Ti2CdPb (Pmmm) by DFT-PBE => density of states N(E) averaged over approximately E_F ± 0.2 eV 0.863 states/eV per atom, mean magnitude of the group velocity on the Fermi surface 3.021 10⁵ m/s, shear modulus (VRH average) 43.05 GPa, VRH-averaged elastic modulus E 111.1 GPa, isotropic Poisson ratio (VRH) 0.291, isotropic aggregate V_P 4.103 km s⁻¹
caesium-I, -2.4% [001] uniaxial strain by DFT (r2SCAN) => density of states N(E) averaged over approximately E_F ± 0.2 eV 1.180 states/eV per atom, mean magnitude of the group velocity on the Fermi surface 6.153 10⁵ m/s
W (Im-3m) by DFT (r2SCAN) => density of states N(E) averaged over approximately E_F ± 0.2 eV 0.392 states/eV per atom, mean magnitude of the group velocity on the Fermi surface 8.737 10⁵ m/s, shear modulus (VRH average) 159.0 GPa, VRH-averaged elastic modulus E 411.3 GPa, elastic stiffness constant C11 570.1 GPa, elastic stiffness constant C12 213.0 GPa; vs measured: shear modulus = 148 GPa (polycrystal, 293 K), Young's modulus = 407 GPa (bcc, 298 K), C11 = 522.4 GPa (single crystal, 300 K), C12 = 198 GPa (cubic, single crystal, 293 K)
In2AlNAs2 (Imm2) by DFT-PBE => density of states N(E) averaged over approximately E_F ± 0.2 eV 0.088 states/eV per atom, shear modulus (VRH average) 29.85 GPa, VRH-averaged elastic modulus E 78.69 GPa
ordered Mg0.5Zn0.5S (P4/mmm), same cell size and shape as MgZnSe2 by DFT-PBEsol (remark: doubtful) => density of states N(E) averaged over approximately E_F ± 0.2 eV 0.059 states/eV per atom
Fe3Co3Ni4 (P4mm), +2% [001] uniaxial strain by DFT-PBE => density of states N(E) averaged over approximately E_F ± 0.2 eV 0.827 states/eV per atom, spin polarisation of the electronic states near the Fermi level -57.94 %, highest spin moment of any atom 2.653 μB, strain-induced change in total energy 2.766 meV atom⁻¹, tension-positive uniaxial stress 3.870 GPa
HfTaSnS6 (P3m1), at 2 GPa by PBE+SOC => density of states N(E) averaged over approximately E_F ± 0.2 eV 0.249 states/eV per atom
LiFeAs (P4/nmm), +0.5% uniaxial strain along [001] by LAK => density of states N(E) averaged over approximately E_F ± 0.2 eV 0.501 states/eV per atom, spin polarisation of the electronic states near the Fermi level -8.52 %, highest spin moment of any atom 2.427 μB